crystal; space group; case; theory; remark; result; experiment
Pb₂Si₇C; R3m, No. 160; -; PET-OMat-S (machine-learned potential); -; volume per atom 22 Å^3/atom; -
C₂H₆Se₆; P2₁/c, No. 14; -; rVV10; -; volume per atom 18 Å^3/atom; -
SrPd₂Si₂; P4/nmm, No. 129; -; MS2; -; density of states within about 0.2 eV of the Fermi energy 0.457 states/eV per atom; -
CrFCl₂; Immm, No. 71; -; SCAN; doubtful; CBM effective mass 1.25 m₀; -
Fe₅Co₆In; Immm, No. 71; -; GGA-PBEsol; -; volume per atom 12 Å^3/atom; -
NdPd2Sn2; I4/mmm; -3% uniaxial strain along [100], other dimensions held; HLE17; -; theoretical bandgap 0.0 eV; -
Mn2Au4Pd3; C2/m; on the lattice of Mn2Au4Cu3; HSE; -; theoretical bandgap 0.0 eV; -
V₂CuGa; Ama2, No. 40; -; r²SCAN; -; density of states within about 0.2 eV of the Fermi energy 0.858 states/eV per atom; -
In2Al4As5Sb; P3m1; -; HSE; -; theoretical bandgap 1.1 eV; -
BaAgBiS₃; P2₁/m, No. 11; -; r²SCAN; -; enthalpy of formation -1.0 eV per atom; -
CoRuNi₁₆; C2/m, No. 12; -; HSE; -; theoretical bandgap 0.0 eV; -
LaScAl₂O₆; P4/mmm, No. 123; under 6 GPa; r2SCAN+rVV10; -; hole effective mass (harmonic mean over directions) 0.842 m₀; -
Si₃GeC₆; Cm, No. 8; -; mTASK; -; median ħω of optical transitions 8.265 eV; -
TiMn₂S₆; C2/m, No. 12; -; rev-vdW-DF2; -; enthalpy of formation -0.9 eV per atom; -
SnGe₃; R3m, No. 160; under 1 GPa; r²SCAN; -; density of states within about 0.2 eV of the Fermi energy 0.032 states/eV per atom; -
In3Ga3S2Te4; Cm; -; MACE-MPA-0+D3(BJ) (machine-learned potential); -; volume per atom 30 Å^3/atom; -
In₃Al₃P₄As₂; P3m1, No. 156; -; MS0; -; theoretical bandgap 1.4 eV; -
GeZrO₃; Pm-3m, No. 221; -; HSE; -; enthalpy of formation -2.1 eV per atom; -
TaPt; Pmma, No. 51; -; r²SCAN; -; "speed of sound (shear waves, polycrystal) 2.347 km s⁻¹; Debye temperature from elastic constants 309.5 K"; -
chalcopyrite CdSnP2; I-42d; -; HSE; -; volume per atom 25 Å^3/atom; -
Zr₄SnC₂Se; P-6m2, No. 187; -0.75% (0001) biaxial strain; HSE; -; theoretical bandgap 0.0 eV; -
RuCo₃Al₄; P4/mmm, No. 123; -; MS-B86bl; -; enthalpy of formation -0.7 eV per atom; -
Ag₃TlZrS₄; P-43m, No. 215; at the lattice parameters of Ag₃TlTiS₄; r²SCAN; -; CBM effective mass 0.64 m₀; -
Cd₄SnSe₅; I-4, No. 82; -; r²SCAN; doubtful; hole effective mass (harmonic mean over directions) 5.529 m₀; -
Ga5AlB2N8; P3m1; at 3 GPa; GGA-PBEsol; -; CBM effective mass 0.32 m₀; -
β-PbO; Pbcm; at 4 GPa; LDA; doubtful; hole effective mass (harmonic mean over directions) 1.826 m₀; -
PdCu; R-3m, No. 166; -; PET-OMat-S (machine-learned potential); -; enthalpy of formation -0.1 eV per atom; PdCu (Pm-3m): formation enthalpy = -25.3 kJ/mol, or -0.131 eV/atom
B-Ta₂O₅; -; +0.5% (001) biaxial strain; HSE; -; theoretical bandgap 4.6 eV; unstrained Ta2O5 (phase not stated): band gap = 4.2 eV (300 K)
Cs2PdTeO6; P-3m1; -; HSE; -; enthalpy of formation -1.1 eV per atom; -
Sn₂MnTe₄; R-3m, No. 166; -; r2SCAN+rVV10; -; magnetic moment per atom 0.6 Bohr magnetons per atom; -
Pd4CdAg2; Immm; -; SevenNet-0 (machine-learned potential); -; enthalpy of formation -0.2 eV per atom; -
Ba₂AlNbO₆; Fm-3m, No. 225; -; HSE; doubtful; CBM effective mass 0.97 m₀; -